With HSE06 hybrid DFT, we obtain for Bi2Te2O7 (C2/m, No. 12) an E_form of -1.0 eV per atom. With r2SCAN meta-GGA, we obtain for ε-SnAg3 an E_form of 0.0 eV per atom. Measurements on SnAg3 (Pmmn) find a formation enthalpy of -18.76 kJ/mol (298.15 K, solid-state EMF at 327-427 K). Calculations on RuCaB (P4/nmm, No. 129) with r²SCAN+rVV10 yield an E_form of -0.3 eV per atom. Calculations on orthorhombic strontium hafnate (Pnma, No. 62) (spin-restricted) with r²SCAN+rVV10 yield an E_form of -3.7 eV per atom. When SrHfO3 (Pnma) is measured, the formation enthalpy is -426.26 kcal/mol (298 K). Calculations on InSbSe (Pm) with r²SCAN+rVV10 yield an E_form of -0.4 eV per atom. Calculations on ThMoC2 (Pnma) (no spin) with r2SCAN meta-GGA yield an E_form of -0.3 eV per atom. With r²SCAN+rVV10, we obtain for ZnCdMg2Se4 (I-42m, No. 121) an E_form of -1.1 eV per atom. With r²SCAN+rVV10, we obtain for AlAuHg2Se4 (I-42m, No. 121) an E_form of -0.4 eV per atom. With r2SCAN meta-GGA, we obtain for Sc3SbO6 (R-3, No. 148) an E_form of -3.0 eV per atom. With r2SCAN meta-GGA, we obtain for post-perovskite magnesium metagermanate (Cmcm, No. 63) an E_form of -2.2 eV per atom. In experiments on MgGeO3 (phase not stated), the formation enthalpy is -1208.3 kJ/mol (298 K). Calculations on C-type lanthana with HSE06 hybrid DFT yield an E_form of -3.5 eV per atom. In the lab, La2O3 (P-3m1) shows a formation enthalpy of -1790 kJ/mol (298 K, thermochemical tables). With r2SCAN meta-GGA, we obtain for BiGdSe3 (Pnma, No. 62) an E_form of -1.2 eV per atom. Calculations on CdAl2Se4 (Fd-3m) with r²SCAN+rVV10 yield an E_form of -0.9 eV per atom. With r²SCAN+rVV10, we obtain for Cs2AgBiCl6 double perovskite (Fm-3m) an E_form of -1.6 eV per atom. Calculations on SnZr3O8 (P2, No. 3) with r2SCAN meta-GGA yield an E_form of -3.2 eV per atom. With r2SCAN meta-GGA, we obtain for Hf15TiO32 (Cm) an E_form of -3.6 eV per atom.